First-principles data

At the PBE level, B2 FeV(110) (10.2 Å thick film) (remark: doubtful) shows a work function of 4.47 eV.
At the PBE level, the (11-20) surface of SnSi2Ge3 (P3m1) (8.2 Å film, hydrogen-capped) shows an ionization potential of 4.56 eV.
At the PBE level, a (010)-oriented surface of orthorhombic Si2N2O (disilicon dinitride oxide) (Cmc21, no. 36) (8.3 Å thick film) shows a surface energy of 1.99 J/m².
At the PBE level, monoclinic SnGe4STe4 (Cm, no. 8) shows a shortest distance between two atoms of 2.479 Å.
According to rev-vdW-DF2, an atomically thin sheet of monoclinic GeBiSbTe4 (P21/m, no. 11) (1 layer thick) has a cleavage energy of 0.33 J/m².
At the r²SCAN level, SnSiO4 (C2) shows a hole mass (harmonic mean over directions) of 2.370 m_e.
According to optB88-vdW, orthorhombic Sn3SiGe2C2 (Cmm2, no. 35) has a volume of 21.0 Å³ per atom.
According to PBE0, orthorhombic Ti2ZrHfPb4O12 (Imm2, no. 44) has a computed band gap of 4.06 eV.
At the PBE level, orthorhombic Ti2HfN3 (Immm, no. 71) shows a density of states within about 0.2 eV of the Fermi level of 0.424 states/eV per atom.
According to r²SCAN, brucite-type H2CoO2 has a net magnetic moment of 0.60 μB per atom.
At the PBEsol level, CoB (Pnma) shows a lattice constant a of 5.078 Å, a lattice constant b of 3.050 Å, a lattice constant c of 3.884 Å, a density of 7.702 g/cm³, a mean distance to the nearest neighbour of 1.953 Å and a shortest distance between two atoms of 1.844 Å. Experimentally, it has a = 5.247, b = 3.045, c = 3.954 Å (Guinier powder XRD, on the paper's own axes) and a density of 7.25 g/cm³ (single crystal, 291 K, specific gravity).
At the vdW-DF-C09 level, an atomically thin sheet of orthorhombic ZrSrTe6 (Amm2, no. 38) (number of layers: 2) (remark: doubtful) shows a work function of 4.55 eV.
According to PBE, neutral V_{Li} (next to 4 Al and 4 Li) in cubic AlPdLi2 (F-43m, no. 216) (cell size N_atoms = 64) has a density of states within about 0.4 eV of the Fermi level of 0.384 states/eV per atom.
At the PBEsol level, monoclinic CdZn3MgO5 (Cm, no. 8) shows a volume of 12.5 Å³ per atom.
At the PBEsol level, orthorhombic Al3NiPtTi (Amm2, no. 38) shows a density of states within about 0.2 eV of the Fermi level of 0.513 states/eV per atom.
According to PBE, zinc-blende GaSb (F-43m) has a volume of 30.0 Å³ per atom.